DFT results

DFT (r2SCAN) gives monoclinic FeAsO in P2₁/c a field gradient Vzz (Fe) of -9.48 ×10²¹ V/m², a field gradient's asymmetry (Fe) of 0.60, a field gradient Vzz (As) of 29.8 ×10²¹ V/m², a field gradient's asymmetry (As) of 0.59, a quadrupole coupling size (As) of 224 MHz and a highest NQR line (As) of 118 MHz.
DFT (r2SCAN) predicts that orthorhombic LaSc₂NiRh₂Sn₃ in Amm2 has a field gradient Vzz (Rh) of 15.3 ×10²¹ V/m² and a field gradient's asymmetry (Rh) of 0.15.
DFT (r2SCAN) gives hexagonal Zr₄C₂BiSb in P6̄m2 a field gradient Vzz (Sb) of -21.2 ×10²¹ V/m², a field gradient's asymmetry (Sb) of 0.00, a quadrupole coupling size (Sb) of 278 MHz and a highest NQR line (Sb) of 83.5 MHz.
DFT (r2SCAN) gives rhombohedral PbAl₂Sb₂O₇ in R32 a field gradient Vzz (Sb) of -33.8 ×10²¹ V/m², a field gradient's asymmetry (Sb) of 0.00, a quadrupole coupling size (Sb) of 443 MHz and a highest NQR line (Sb) of 133 MHz.
DFT (r2SCAN) predicts that Ti5Ru4Rh in P4/mmm has a field gradient Vzz (Rh) of -3.74 ×10²¹ V/m² and a field gradient's asymmetry (Rh) of 0.00.
DFT (r2SCAN) predicts that Ti3NbMo in C2/m has a field gradient Vzz (Nb) of 1.47 ×10²¹ V/m², a field gradient's asymmetry (Nb) of 0.14, a quadrupole coupling size (Nb) of 11.4 MHz, a highest NQR line (Nb) of 1.90 MHz, a field gradient Vzz (Mo) of 4.14 ×10²¹ V/m² and a field gradient's asymmetry (Mo) of 0.55.
DFT (r2SCAN) gives trigonal silver mercury rhodium fluoride (AgHgRhF₆) in P3̄1c a field gradient Vzz (Ag) of 3.19 ×10²¹ V/m², a field gradient's asymmetry (Ag) of 0.00, a field gradient Vzz (Rh) of -3.28 ×10²¹ V/m², a field gradient's asymmetry (Rh) of 0.00, a field gradient Vzz (F) of 12.3 ×10²¹ V/m² and a field gradient's asymmetry (F) of 0.93.
DFT (r2SCAN) gives monoclinic scandium zinc carbide (Sc₈ZnC₄) in C2/m a field gradient Vzz (Zn) of 3.85 ×10²¹ V/m², a field gradient's asymmetry (Zn) of 0.44, a quadrupole coupling size (Zn) of 11.4 MHz and a highest NQR line (Zn) of 3.29 MHz.
DFT (r2SCAN) gives tetragonal Ti-Cr-Cu compound Ti₂CrCu in P4/mmm a field gradient Vzz (Ti) of 0.53 ×10²¹ V/m², a field gradient's asymmetry (Ti) of 0.00, a quadrupole coupling size (Ti) of 3.16 MHz, a highest NQR line (Ti) of 0.677 MHz, a field gradient Vzz (Cr) of 2.91 ×10²¹ V/m² and a field gradient's asymmetry (Cr) of 0.00.
DFT (r2SCAN) predicts that Y8GaGe5 in I-4 has a field gradient Vzz (Ga) of 2.31 ×10²¹ V/m², a field gradient's asymmetry (Ga) of 0.00, a quadrupole coupling size (Ga) of 9.55 MHz and a highest NQR line (Ga) of 4.77 MHz.
DFT (r2SCAN) predicts that raspite-type lead tungstate has a field gradient Vzz (Pb) of -15.1 ×10²¹ V/m², a field gradient's asymmetry (Pb) of 0.57, a field gradient Vzz (W) of -19.1 ×10²¹ V/m² and a field gradient's asymmetry (W) of 0.72.
r2SCAN+rVV10 gives tetragonal Zr-Sn-Bi compound ZrSnBi in P4/nmm a field gradient Vzz (Bi) of 18.3 ×10²¹ V/m², a field gradient's asymmetry (Bi) of 0.00, a quadrupole coupling size (Bi) of 187 MHz and a highest NQR line (Bi) of 31.2 MHz.
DFT (r2SCAN) gives orthorhombic yttrium silver antimonide (YAg₂Sb₂) in Cmcm a field gradient Vzz (Y) of 1.75 ×10²¹ V/m² and a field gradient's asymmetry (Y) of 0.15.
r2SCAN+rVV10 gives Ba8As3P2 in P2/m a field gradient Vzz (P) of 1.82 ×10²¹ V/m² and a field gradient's asymmetry (P) of 0.27.
DFT (r2SCAN) predicts that tetragonal W-Ni-Rh compound WNiRh₂ in I4/mmm has a field gradient Vzz (W) of -5.64 ×10²¹ V/m², a field gradient's asymmetry (W) of 0.00, a field gradient Vzz (Ni) of -3.10 ×10²¹ V/m², a field gradient's asymmetry (Ni) of 0.00, a quadrupole coupling size (Ni) of 12.1 MHz and a highest NQR line (Ni) of 6.07 MHz.
DFT (r2SCAN) predicts that Q-phase sodium niobate has a field gradient Vzz (Nb) of 2.90 ×10²¹ V/m², a field gradient's asymmetry (Nb) of 0.74, a quadrupole coupling size (Nb) of 22.4 MHz and a highest NQR line (Nb) of 3.57 MHz. When NaNbO3 (Pmc21) is measured, the field gradient asymmetry is 0.7 (for Nb, give or take 0.1, by nuclear magnetic resonance) and the quadrupole coupling is 20.3 MHz (for Nb, for ⁹³Nb, by nuclear magnetic resonance).
DFT (r2SCAN) gives rhombohedral Sr-Y-Ir compound SrY₃Ir₈ in R3m a field gradient Vzz (Sr) of -0.20 ×10²¹ V/m², a field gradient's asymmetry (Sr) of 0.00, a quadrupole coupling size (Sr) of 1.50 MHz and a highest NQR line (Sr) of 0.250 MHz.
DFT (r2SCAN) predicts that Sr6CaMg5 in Cmmm has a field gradient Vzz (Ca) of 0.16 ×10²¹ V/m², a field gradient's asymmetry (Ca) of 0.44, a quadrupole coupling size (Ca) of 0.155 MHz and a highest NQR line (Ca) of 0.033 MHz.
r2SCAN+rVV10 predicts that Y2ScIn3Se6 in C2/m has a field gradient Vzz (Y) of 0.79 ×10²¹ V/m², a field gradient's asymmetry (Y) of 0.63, a field gradient Vzz (Sc) of 0.53 ×10²¹ V/m², a field gradient's asymmetry (Sc) of 0.50, a quadrupole coupling size (Sc) of 2.81 MHz and a highest NQR line (Sc) of 0.586 MHz.
DFT (r2SCAN) predicts that 2H-CuAlO2 in P63/mmc has a field gradient Vzz (Cu) of -7.53 ×10²¹ V/m², a field gradient's asymmetry (Cu) of 0.00, a quadrupole coupling size (Cu) of 40.0 MHz, a highest NQR line (Cu) of 20.0 MHz, a field gradient Vzz (Al) of 0.97 ×10²¹ V/m² and a field gradient's asymmetry (Al) of 0.00. Experimentally, CuAlO2 (R-3m) has a quadrupole coupling of 56.24 MHz (for Cu, for ⁶³Cu, at 298 K, by nuclear quadrupole resonance).
DFT (r2SCAN) gives tetragonal Mg-Pd-Bi compound Mg₃Pd₁₂Bi in P4/mmm a field gradient Vzz (Bi) of 6.01 ×10²¹ V/m², a field gradient's asymmetry (Bi) of 0.00, a quadrupole coupling size (Bi) of 61.3 MHz and a highest NQR line (Bi) of 10.2 MHz.
DFT (r2SCAN) gives tetragonal thorium germanide (Th₃Ge₂) in P4/mbm a field gradient Vzz (Ge) of 7.73 ×10²¹ V/m², a field gradient's asymmetry (Ge) of 0.06, a quadrupole coupling size (Ge) of 36.6 MHz and a highest NQR line (Ge) of 6.10 MHz.
r2SCAN+rVV10 gives monoclinic potassium strontium hafnium telluride (K₂SrHfTe₄) in P2/m a field gradient Vzz (Sr) of -2.01 ×10²¹ V/m², a field gradient's asymmetry (Sr) of 0.88, a quadrupole coupling size (Sr) of 14.8 MHz, a highest NQR line (Sr) of 2.30 MHz, a field gradient Vzz (Hf) of -13.9 ×10²¹ V/m² and a field gradient's asymmetry (Hf) of 0.15.
DFT (r2SCAN) gives monoclinic HfZr₂Ni₃PdAs₄ in Pm a field gradient Vzz (Hf) of -8.26 ×10²¹ V/m², a field gradient's asymmetry (Hf) of 0.47, a quadrupole coupling size (Hf) of 673 MHz and a highest NQR line (Hf) of 141 MHz.
DFT (r2SCAN) gives monoclinic potassium yttrium titanium oxide (KYTi₂O₆) in C2/c a field gradient Vzz (K) of 1.73 ×10²¹ V/m², a field gradient's asymmetry (K) of 0.70, a quadrupole coupling size (K) of 2.52 MHz, a highest NQR line (K) of 1.36 MHz, a field gradient Vzz (Y) of 0.84 ×10²¹ V/m² and a field gradient's asymmetry (Y) of 0.45.
DFT (r2SCAN) predicts that orthorhombic strontium indium gallium sulfide (Sr₂InGaS₅) in Cmc2₁ has a field gradient Vzz (In) of 3.18 ×10²¹ V/m², a field gradient's asymmetry (In) of 0.14, a quadrupole coupling size (In) of 59.4 MHz, a highest NQR line (In) of 9.89 MHz, a field gradient Vzz (Ga) of -4.01 ×10²¹ V/m² and a field gradient's asymmetry (Ga) of 0.67.
r2SCAN+rVV10 gives tetragonal cesium yttrium telluride (CsYTe₄) in P4/nbm a field gradient Vzz (Cs) of -5.87 ×10²¹ V/m², a field gradient's asymmetry (Cs) of 0.00, a quadrupole coupling size (Cs) of 0.487 MHz, a highest NQR line (Cs) of 0.104 MHz, a field gradient Vzz (Y) of 1.97 ×10²¹ V/m² and a field gradient's asymmetry (Y) of 0.00.
r2SCAN+rVV10 gives orthorhombic barium manganese telluride (Ba₂MnTe₃) in Cmcm a field gradient Vzz (Mn) of -2.59 ×10²¹ V/m², a field gradient's asymmetry (Mn) of 0.47, a quadrupole coupling size (Mn) of 20.7 MHz and a highest NQR line (Mn) of 5.97 MHz.
DFT (r2SCAN) predicts that orthorhombic Cr-Al compound Cr₃Al in Immm has a field gradient Vzz (Al) of -0.60 ×10²¹ V/m², a field gradient's asymmetry (Al) of 0.97, a quadrupole coupling size (Al) of 2.12 MHz and a highest NQR line (Al) of 0.563 MHz.
DFT (r2SCAN) predicts that cubic Y-Co-Sn compound Y₁₂Co₆Sn in Im3̄ has a field gradient Vzz (Sn) of 0.00 ×10²¹ V/m².
r2SCAN+U+rVV10 gives triclinic CoSb₂O₃Br₂ in P1̄ a field gradient Vzz (Co) of -6.14 ×10²¹ V/m², a field gradient's asymmetry (Co) of 0.43, a quadrupole coupling size (Co) of 62.3 MHz and a highest NQR line (Co) of 13.1 MHz.
DFT (r2SCAN) gives Ti2Cu2Ga3 in Cmcm a field gradient Vzz (Cu) of 2.74 ×10²¹ V/m², a field gradient's asymmetry (Cu) of 0.19, a quadrupole coupling size (Cu) of 14.6 MHz and a highest NQR line (Cu) of 7.34 MHz.